Calculated properties

[hybrid DFT (HSE06)] rhombohedral RaSnF₆ (radium tin fluoride) in R3̄: cell volume per atom = 16.1 Å³/atom
[DFT (r2SCAN)] W3MoO12 in I4mm, -1.2% uniaxial strain along [100]: cell length c = 8.024 Å, density = 6.243 g/cm3, average nearest-neighbour interatomic distance = 1.813 Å, shortest Mo–neighbor distance in the first coordination shell = 1.718 Å, first-shell Mo bond distance (max.) = 1.897 Å, average transverse strain = 0.305 %
[SevenNet-0 (machine-learned potential)] rhombohedral intermetallic RuNi₃Ag₃Al in R3m: softest optical mode frequency at q = 0 (negative if unstable) = 45.87 1/cm
[DFT (r2SCAN)] monoclinic La₆BiSbO₆ in Cm: formation energy = -3.12 eV per atom
[CHGNet 0.3.0 (machine-learned potential)] orthorhombic intermetallic Co₄Ni₅Pt in Amm2, +5.4% shear strain between [100] and [001]: E(ε) − E(0) = 8.236 meV/atom, shear stress = 4.516 GPa
[PET-OMAD-S (machine-learned potential)] tetragonal intermetallic Ta₄Al₃ in I4/mmm: elastic stiffness constant C44 = 65.83 GPa, VRH Poisson's ratio = 0.374
[MS-PBEl] Cu2Ag in P63/mmc: formation energy = 0.19 eV per atom
[CAM-B3LYP] monoclinic Au₂CdSiS₃Te in Cm: computed direct gap Eg,dir = 3.567 eV
[DFT (r2SCAN)] hexagonal intermetallic TiMoCo₆ in P6̄m2, -3% biaxial strain in the (0001) plane, other dimensions held: computed VBM–CBM gap = 0.00 eV
[DFT (PBEsol)] HfGeO4 in I41/a, +1.2% biaxial strain in the (110) plane: 50th-percentile optical transition energy = 9.091 eV, E(ε) − E(0) = 3.022 meV/atom, direction-averaged in-plane stress σip (positive for tension) = 4.249 GPa
[M05-2X] Mg3Zn4Te7 in Cm: computed VBM–CBM gap = 4.80 eV
[DFT (r2SCAN)] tetragonal intermetallic Rh₈Ag in I4/mmm: density = 11.94 g/cm3, average nearest-neighbour interatomic distance = 2.618 Å, lattice parameter a = 9.825 Å, cell length c = 2.683 Å, average distance from the Rh site to its 10 nearest neighbors = 2.672 Å
[DFT (PBEsol)] tetragonal intermetallic V₃Zn₂ in I4/mmm, +1% uniaxial strain along [110]: near-Fermi-level density of states (DOS, window half-width ≈ 0.2 eV) = 0.741 states/eV per atom, E(ε) − E(0) = -0.232 meV/atom, uniaxial stress σ (positive in tension) = -0.759 GPa
[DFT (PBEsol)] MnPd2Co in I4/mmm: lattice parameter a = 3.799 Å, cell length c = 7.388 Å, density = 10.18 g/cm3, average nearest-neighbour interatomic distance = 2.649 Å
[SOGGA] tetragonal Co₄Si₅ (cobalt silicide) in I4/mmm (remark: doubtful: it includes the strain energy of another functional's geometry): formation energy = -0.30 eV per atom
[DFT (PBEsol)] tetragonal LaCoGe (lanthanum cobalt germanide) in I4₁md: elastic stiffness constant C33 = 144.9 GPa, elastic stiffness constant C44 = 19.97 GPa, VRH Poisson's ratio = 0.377, polycrystalline longitudinal sound velocity = 4.308 km/s, polycrystalline transverse sound velocity = 1.917 km/s, elastic Debye temperature θD = 236.5 K
[DFT (PBEsol)] tetragonal intermetallic MnFe₄Co₂Pd in I4/mmm: cell volume per atom = 11.8 Å³/atom
[optPBE-vdW] hexagonal Zr₆PtSe₂ (zirconium platinum selenide) in P6̄2m: cell volume per atom = 20.5 Å³/atom
[MACE-MPA-0 (machine-learned potential)] monoclinic Fe₄B₃ (iron boride) in C2/c, +1.5% shear strain between [001] and [010]: E(ε) − E(0) = 0.762 meV/atom, shear stress = 1.913 GPa
[MACE-MPA-0 (machine-learned potential)] tetragonal Li₅CoSeO₂ in P4/mmm: elastic stiffness constant C44 = 27.21 GPa, VRH Poisson's ratio = 0.256, polycrystalline longitudinal sound velocity = 5.778 km/s, polycrystalline transverse sound velocity = 3.310 km/s, elastic Debye temperature θD = 456.8 K
[rev-vdW-DF2] triclinic C₂H₈ClNOGe in P1̄ (remark: doubtful): hole effective mass (harmonic mean over directions) = 5.927 m_e
[B3PW91] tetragonal FrK₂NbO₄ (francium potassium niobium oxide) in I4̄2m: computed direct gap Eg,dir = 5.503 eV
[HSE06+D3(BJ)] monoclinic C₁₀H₁₀Br₄N₂Pt in C2/m, on the lattice of C10H10Cl4N2Pt: electron effective mass m* = 2.10 m_e
[DFT (r2SCAN)] cubic intermetallic TaNi₂ in Fd3̄m: cell volume per atom = 12.6 Å³/atom [experiment: TaNi2 (I4/mmm): volume 13.11 Å³/atom (diffraction)]
[DFT (r2SCAN)] tetragonal Ca₃W₂N₆ (calcium tungsten nitride) in I4/mmm, +2% biaxial strain in the (001) plane: computed VBM–CBM gap = 0.00 eV
[DFT (r2SCAN)] monoclinic LaAlSiO₅ in C2/c: computed direct gap Eg,dir = 5.500 eV
[PBEsol+SOC] C15 ZrMn2 in Fd-3m (remark: doubtful): largest atomic spin magnetic moment = 0.793 μB
[optPBE-vdW] tetragonal intermetallic Sc₃ZrIr₂Rh₂ in P4mm: near-Fermi-level density of states (DOS, window half-width ≈ 0.2 eV) = 0.492 states/eV per atom
[B3PW91] monoclinic CoFCl in P2₁/m, spins parallel: computed VBM–CBM gap = 3.40 eV
[hybrid DFT (HSE06)] β-MnO₂, -0.75% biaxial strain in the (001) plane: magnetization M = 0.00 Bohr magnetons per atom
[DFT (r2SCAN)] tetragonal TaTiNb₄Ge₄ (tantalum titanium niobium germanide) in P4/m, +1.5% biaxial strain in the (110) plane: cell length c = 3.617 Å, density = 8.793 g/cm3, average nearest-neighbour interatomic distance = 2.606 Å, shortest Ti–neighbor distance in the first coordination shell = 2.605 Å, first-shell Ti bond distance (max.) = 2.650 Å, out-of-plane strain normal to (110) = -1.058 %
[PBEsol0] TiSn3SSe7 in P3m1: computed VBM–CBM gap = 1.34 eV